Simulation summary

compound  space group  system  method  remark  highest phonon wavenumber at q = 0 (without LO–TO splitting) [1/cm]  lab value
VMn2  I4/mmm  -  HISS  without LO-TO splitting  405  -
TaZn₇  Fm3̄m, cubic  -  PET-OMat-S (machine-learned potential)  without LO-TO splitting  201  -
YLu₃S₈  P1, triclinic  -  PBEsol  without LO-TO splitting  506  -
Pt₅Au  P4/mmm, tetragonal  -  MACE-MPA-0 (machine-learned potential)  without LO-TO splitting  172  -
SrCuSn  P63/mmc  -  PBEsol  without LO-TO splitting  204  -
SrAuSb  P6̄m2, hexagonal  +1.6% axial strain along [112̄0] at fixed cross-section  MACE-MPA-0 (machine-learned potential)  without LO-TO splitting  136  -
SrLaAsS  R3m  -  PBEsol  without LO-TO splitting  205  -
GaAlAs₂Sb₄  Cm, monoclinic  -  PBEsol  without LO-TO splitting  247  -
MgTaIr₂  P4/mmm, tetragonal  -  PET-OMAD-S (machine-learned potential)  without LO-TO splitting  310  -
AgCu₂AsTe₄  I4̄2m, tetragonal  (001) biaxial strain, ε = -0.8%  r²SCAN  without LO-TO splitting  196  -
HgPbS₂  P4̄m2, tetragonal  P = 1.5 GPa  rVV10  without LO-TO splitting  251  -
CZTS  I4̄2m, tetragonal  -  PBEsol  without LO-TO splitting  343  Cu2ZnSnS4 (I-4): highest zone-centre phonon 352 cm⁻¹ (single crystal, polarised Raman scattering)